First-principles data

## rhombohedral PbZnSeTe [#160]
DFT-LDA results
remark: without LO-TO splitting
highest zone-center phonon: 199 cm-1

## cubic BP [#216], constrained to the BAs lattice
r2SCAN meta-GGA results
remark: without LO-TO splitting
highest zone-center phonon: 695 cm-1
measured: unstrained BP (zinc blende, F-43m): highest zone-centre phonon 794 cm⁻¹ (300 K, Raman scattering)

## tetragonal Ag2CuIn [#119]
MACE-MPA-0 (machine-learned potential) results
remark: without LO-TO splitting
highest zone-center phonon: 153 cm-1

## rhombohedral InAlN2 [#166], +0.5% biaxial strain parallel to (0001)
DFT (PBEsol) results
remark: without LO-TO splitting
highest zone-center phonon: 601 cm-1

## orthorhombic MgSiN2 [Pna21], +2% biaxial strain in the (010) plane, other dimensions held
DFT (PBEsol) results
remark: without LO-TO splitting
highest zone-center phonon: 911 cm-1
measured: unstrained MgSiN2 (wurtzite-derived orthorhombic, Pna21): highest zone-centre phonon 1026 cm⁻¹ (powder, Raman)

## cubic Ge [#206], at 2 GPa
DFT (PBEsol) results
remark: without LO-TO splitting
highest zone-center phonon: 267 cm-1
measured: Ge (Fd-3m) at ambient pressure: highest zone-centre phonon 301 cm⁻¹ (Raman spectroscopy)

## trigonal ZrSiC2 [#156]
PET-OMat-S (machine-learned potential) results
remark: without LO-TO splitting
highest zone-center phonon: 831 cm-1

## Zn2Si [Fd-3m]
DFT (PBEsol) results
remark: without LO-TO splitting
highest zone-center phonon: 300 cm-1

## cubic AgAu2In [#216]
DFT (PBEsol) results
remark: without LO-TO splitting
highest zone-center phonon: 135 cm-1

## trigonal MgZnSSe [#156], (0001) biaxial strain, ε_∥ = +3%, ε_⊥ = 0
DFT (PBE) results
remark: without LO-TO splitting
highest zone-center phonon: 308 cm-1

## hexagonal InGaSe3 [#194]
PET-MAD-S 1.6+D3(BJ) (machine-learned potential) results
remark: without LO-TO splitting
highest zone-center phonon: 271 cm-1

## CdSn3O4 [Pm-3m]
revPBE results
remark: without LO-TO splitting
highest zone-center phonon: 168 cm-1

## rhombohedral Zr3C [#167]
DFT (PBEsol) results
remark: without LO-TO splitting
highest zone-center phonon: 549 cm-1

## TaWS4, free-standing 2D crystal, uniaxially strained in-plane by -0.75%, normal to a shortest lattice vector
MACE-MPA-0 (machine-learned potential) results
remark: without LO-TO splitting
highest zone-center phonon: 384 cm-1

## trigonal Se [P3121]
PBE+SOC results
remark: without LO-TO splitting
highest zone-center phonon: 230 cm-1
measured: highest zone-centre phonon 237 cm⁻¹ (trigonal, A1 Raman)

## rhombohedral HgZnSe2 [#160]
DFT (PBEsol) results
remark: without LO-TO splitting
highest zone-center phonon: 209 cm-1

## tetragonal Sr2HfTiO6 [#87]
DFT (PBE) results
remark: without LO-TO splitting
highest zone-center phonon: 796 cm-1

## trigonal In3AlPAs3 [#156]
GFN1-xTB (tight binding) results
remark: without LO-TO splitting
highest zone-center phonon: 401 cm-1

## cubic Li3Bi, (001) biaxial strain, ε_∥ = +2.4%, ε_⊥ = 0
CHGNet 0.3.0 (machine-learned potential) results
remark: without LO-TO splitting
highest zone-center phonon: 227 cm-1

## trigonal ZrSSe [#156]
MACE-MPA-0+D3(BJ) (machine-learned potential) results
remark: without LO-TO splitting
highest zone-center phonon: 302 cm-1

## tetragonal Sn4SeTe3 [#123], -3% biaxial strain parallel to (001)
PET-OMat-S (machine-learned potential) results
remark: without LO-TO splitting
highest zone-center phonon: 108 cm-1

## orthorhombic PbGeC14 [#44]
PET-MAD-S 1.6 (machine-learned potential) results
remark: without LO-TO splitting
highest zone-center phonon: 1207 cm-1

## wurtzite ZnO [P63mc]
DFT-LDA results
remark: without LO-TO splitting
highest zone-center phonon: 576 cm-1
measured: highest zone-centre phonon 552 cm⁻¹ (the silent B1 mode, at 10 K, by inelastic neutron scattering, on a single crystal)

## Ba2RuTaO6 [P4/mmm]
MACE-MPA-0 (machine-learned potential) results
remark: without LO-TO splitting
highest zone-center phonon: 615 cm-1

## hexagonal CoZn [#187], (0001) biaxial strain, ε_∥ = +2.25%, ε_⊥ = 0
CHGNet 0.3.0 (machine-learned potential) results
remark: without LO-TO splitting
highest zone-center phonon: 240 cm-1

## orthorhombic SnGe2 [#58]
DFT (PBE) results
remark: without LO-TO splitting
highest zone-center phonon: 209 cm-1

## tetragonal Ca2TiSnO6 [#123]
MACE-MPA-0 (machine-learned potential) results
remark: without LO-TO splitting
highest zone-center phonon: 792 cm-1

## VC [Fm-3m], on the lattice of TiC
rev-vdW-DF2 results
remark: without LO-TO splitting
highest zone-center phonon: 414 cm-1

## W2MoSi6 [C222], +1.5% biaxial strain in the (100) plane
PET-OMAD-S (machine-learned potential) results
remark: without LO-TO splitting
highest zone-center phonon: 394 cm-1

## rhombohedral Al2NP [#160], +1% [11-20] uniaxial strain
PBE+D3 results
remark: without LO-TO splitting
highest zone-center phonon: 639 cm-1

## tetragonal HgMg2SeTe2 [#119]
PBEsol+D3(BJ) results
remark: without LO-TO splitting
highest zone-center phonon: 282 cm-1

## SnTi2O6 [C222]
DFT (PBE) results
remark: without LO-TO splitting
highest zone-center phonon: 937 cm-1